Computed values

crystal & space group & case & method & remark & result & experiment \\
\hline
zinc-blende aluminum phosphide & F-43m & -1% biaxial strain in the (001) plane & DFT (PBEsol) & - & m$_h$* (harmonic average over directions) 0.347 mₑ; strain energy 1.686 meV per atom; average in-plane normal stress (+ tensile, − compressive) -1.294 GPa & - \\
3C-SiC & F-43m & +3% biaxial strain in the (110) plane, other dimensions held & GFN1-xTB (tight binding) & - & m$_h$* (harmonic average over directions) 0.741 mₑ; strain energy 30.45 meV per atom; average in-plane normal stress (+ tensile, − compressive) 13.54 GPa & unstrained SiC (3C, F-43m): hole mass 0.45 m_e \\
B$_4$AsN$_3$ & P-43m & - & DFT (PBE) & - & m$_h$* (harmonic average over directions) 0.395 mₑ; mixing enthalpy with respect to F-43m BN and F-43m BAs 665.7 meV per atom & - \\
anatase (titanium dioxide) & - & - & r2SCAN meta-GGA & - & m$_h$* (harmonic average over directions) 1.458 mₑ & hole mass 0.8 m_e (anatase) \\
chalcopyrite copper gallium telluride & - & - & DFT-LDA & - & m$_h$* (harmonic average over directions) 0.105 mₑ & CuGaTe2 (I-42d): hole mass 0.65 m_e (powder, doped, 300 K, density-of-states mass from measured Seebeck and Hall data) \\
BNO$_4$ & I-4 & - & PBE+D3(BJ) & doubtful & m$_h$* (harmonic average over directions) 2.690 mₑ & - \\
cubic boron arsenide & - & - & PBE+D3(BJ) & - & m$_h$* (harmonic average over directions) 0.236 mₑ & - \\
aluminum antimonide & F-43m & - & DFT-LDA & - & m$_h$* (harmonic average over directions) 0.168 mₑ & hole mass 0.4 m_e (mean value) \\
lonsdaleite silicon & - & at 2 GPa & SCC-DFTB (tight binding) & - & m$_h$* (harmonic average over directions) 0.226 mₑ & Si (Fd-3m) at ambient pressure: hole mass 0.5 m_e (density-of-states) \\
zinc-blende boron nitride & - & -1% biaxial strain in the (001) plane & RPBE & - & m$_h$* (harmonic average over directions) 0.523 mₑ; strain energy 3.266 meV per atom; average in-plane normal stress (+ tensile, − compressive) -8.826 GPa & - \\
KAs$_4$O$_6$I & P6/mmm & - & r2SCAN meta-GGA & - & m$_h$* (harmonic average over directions) 0.940 mₑ & - \\
antifluorite sodium telluride & - & - & DFT (PBEsol) & - & m$_h$* (harmonic average over directions) 0.617 mₑ; modulus of rigidity (Hill average) 11.56 GPa; VRH Young's modulus 29.13 GPa; elastic stiffness c11 34.35 GPa; elastic stiffness c12 13.13 GPa & - \\